DFT results

## Sc<sub>3</sub>AgAl<sub>3</sub>Ge<sub>2</sub> [P31m, No. 157], neutral Sc antisite on the Al site, 27-atom cell
GGA-PBEsol results
density of electronic states g(E) within roughly 0.4 eV on either side of the Fermi level: 0.588 states/eV per atom

## Sr<sub>3</sub>Cu<sub>2</sub>Ga<sub>7</sub>(100) [C2/m, No. 12], 4.6 Å film
GGA-PBEsol results
WF: 3.31 eV

## cubic boron arsenide [F-43m, No. 216], Mn substitutional on B, 1 in 27
HSE06 results
computed widest DOS gap near the Fermi level E<sub>F</sub>: 0.800 eV
computed energy gap between occupied and unoccupied states: 0.000 eV
total spin moment m<sub>s</sub> of the cell: 3.998 μB
highest spin moment of any atom: 3.885 μB
measured: undoped BAs (cubic (zinc blende), F-43m): band gap 1.82 eV (single crystal, 300 K, UV-visible absorption)

## HfGe4SiN8 [R3m], C substituting for N (next to 1 Si), 1 in 32
HSE06 results
computed widest DOS gap near the Fermi level E<sub>F</sub>: 1.600 eV
computed energy gap between occupied and unoccupied states: 1.600 eV
total spin moment m<sub>s</sub> of the cell: 1 μB
highest spin moment of any atom: 0.479 μB